* monoclinic MgPd(SO4)2 (P2_1/c): r2SCAN meta-GGA static dielectric constant 7
* TlPb6S7 (R-3): DFT (PBEsol) calculated band gap 0.0 eV
* SrPtSb-type BaPtAs: PBEsol with the coupling to phonons Sommerfeld coefficient γ 8.52 mJ/(mol K²)
* tetragonal BaIr2BP (P4/mmm): r2SCAN meta-GGA volume 19 Å³ per atom
* cubic Ca3Ni4In4 (I-43m): DFT (PBEsol) logarithmic mean energy of the phonons that couple 11.3 meV, product of λ and the phonons' mean square energy 57 meV²
* BiO2 (C2/c): r2SCAN meta-GGA volume 14 Å³ per atom [expt.: volume = 13.98 Å³/atom (diffraction)]
* tetragonal CuAg3Al8 (P4/mmm): r2SCAN+rVV10 net magnetic moment 0.0 μB per atom
* trigonal Zn(OH)2 (P-3m1): r2SCAN meta-GGA volume 8 Å³ per atom [expt.: Zn(OH)2 (P212121): volume = 10.66 Å³/atom (120 K, diffraction)]
* rhombohedral Li2V3Os3 (R32): r2SCAN meta-GGA formation energy 0.0 eV per atom
* CuO (P42/mmc): r2SCAN meta-GGA density 6.14 g/cm³, energy above competing phases 9 meV/atom, cohesive energy 4.13 eV/atom [expt.: CuO (C2/c): density = 6.4 g/cm³ (293 to 298 K), cohesive energy = 741 kJ/mol (heats of formation)]
* tetragonal NbZnAl2 (I4/mmm): r2SCAN with the coupling to phonons Sommerfeld coefficient γ in r2SCAN 2.59 mJ/(mol K²)
* trigonal BaYIO6 (P312): r2SCAN meta-GGA electronic permittivity 3.14, lowest optical vibration at Γ 55 cm⁻¹, highest vibration at Γ, with the longitudinal shift 721 cm⁻¹, mean frequency of the polar vibrations 82 cm⁻¹
* orthorhombic Li2ZnF4 (Cmmm): r2SCAN, of the electrons alone, at long wavelengths refractive index 1.444, birefringence 0.052
* Rb2SnBr4 (Cmce): r2SCAN+rVV10 volume 39 Å³ per atom
* tetragonal ZrV2H3 (P4/nmm): r2SCAN meta-GGA (remark: the magnetic order is undecided) largest atomic moment 0.77 μB, magnetisation 0.15 T, size of the spin polarisation at Fermi level 9 %
* rhombohedral CaNH (R3m): r2SCAN+rVV10 volume 11 Å³ per atom